First-principles data

## SrLa2Sc2O7 in I4/mmm
PBE0 results
volume per atom: 14 Å3/atom

## F$_3$O$_2$Tl$_7$ in Cm
r2SCAN+rVV10 results
formation energy from the elements: -1.2 eV/atom

## TlCuFe2S4 in Fmm2
r2SCAN+rVV10 results
volume per atom: 25 Å3/atom

## cubic perovskite caesium magnesium fluoride
an optimally tuned hybrid (PBE-based) results
tuned short-range Hartree–Fock exchange fraction: 43.5 %
mean-square spread of the Wannier orbital chosen for optimal tuning: 0.60 Å²

## Pt$_3$Sr$_7$ in P6$_3$mc
DFT (PBE) results
formation energy from the elements: -0.6 eV/atom

## Ba$_5$I$_3$SbSn in Cm
r2SCAN+rVV10 results
magnetization M: 0.0 μB/atom

## AlB$_2$Fe$_2$ in P4/mbm
DFT (PBE) results
largest site-resolved magnetic moment: 1.37 Bohr magnetons
magnetization: 0.72 T
magnitude of the spin polarisation P at the Fermi energy: 16 %
magnetic energy difference ΔE = E$_{other}$ − E$_{FM}$ (lowest-energy other order): 60 meV per magnetic atom
measured: AlB2Fe2 (Cmmm): saturation moment per atom 0.48 μB (2 K, saturation magnetisation); AlB2Fe2 (Cmmm): ordered moment 1.22 μB (for Fe, 5 K, SQUID saturation magnetization per Fe atom)

## Hf$_3$Ni$_2$O$_{13}$Ta$_2$ in Pmm2
DFT (PBE) results
formation energy from the elements: -2.6 eV/atom